DFT results

Hf2ZnN in R-3m, +1.2% biaxial strain in the (0001) plane; PBEsol (remark: doubtful); mean Fermi speed: 4.360 10⁵ m/s
AsB5P3Sb in R3m; r2SCAN; average volume per atom: 13 Å³/atom
BaN3V in Cmcm; PBEsol; N(E) within ~0.4 eV of EF: 0.232 states/eV per atom
CsLiNaS4Ta in I-4; r2SCAN; computed band-gap energy: 2.9 eV
HfMgPd2 in Fm-3m; r2SCAN; N(E) within ~0.2 eV of EF: 0.543 states/eV per atom; mean Fermi speed: 6.390 10⁵ m/s; orientationally averaged unscreened plasma frequency: 6.089 eV; direction-averaged ρλ: 9.009 10⁻¹⁶ Ω m²
BeCdS4Zn2 in R3m, (0001) biaxial strain, ε = -3%; r2SCAN; computed band-gap energy: 2.0 eV
CN2Nb2V in Amm2, at the lattice parameters of TaNb2CN2; HSE12s+SOC; computed band-gap energy: 0.0 eV
BaSrCaFeO5 in Imm2, at 2 GPa; PET-OMat-S (machine-learned potential) (remark: without LO-TO splitting); ω_max(Γ): 580 cm-1
AgAt4In in I-4; PBEsol; reciprocal of the direction-averaged inverse hole effective mass: 0.382 m₀; isotropic shear modulus μ (Hill approximation): 4.87 GPa; Young's modulus (Voigt–Reuss–Hill average): 12.36 GPa; elastic modulus C11: 12.12 GPa; elastic modulus C12: 5.31 GPa
N3TiVZr in P312; PBEsol; average volume per atom: 10 Å³/atom
Bi4GeTe7 in P-3m1, [11-20] axis strained uniaxially by -0.8%; evGW0@PBEsol; computed band-gap energy: 0.8 eV [observed: unstrained Bi4GeTe7 (P-3m1): band gap 0.21 eV (powder, temperature dependence of resistivity in the intrinsic region)]
Ru2SiTa in P4/mmm; r2SCAN; volumetric mass density: 12.24 g cm⁻³; mean NN distance: 2.575 Å; cell length a: 2.949 Å; unit cell dimension c: 6.418 Å; average nearest-neighbor distance at the 12-coordinate Ta site: 2.821 Å
Al5As5GaP in P3m1, (0001) biaxial strain, ε = +2.4%; PBEsol; average volume per atom: 23 Å³/atom
CoP4Ru3Y2 in C222, (001) biaxial strain, ε = -1%; PET-OMat-S (machine-learned potential); average volume per atom: 15 Å³/atom
Nb2Al in Fmmm; HSE06; computed band-gap energy: 0.0 eV [observed: Nb2Al (P42/mnm): band gap 0 eV (a metal, no gap)]
Bi2SSe2 in C2/m; HSE06+D3(BJ); computed Eg (direct): 1.463 eV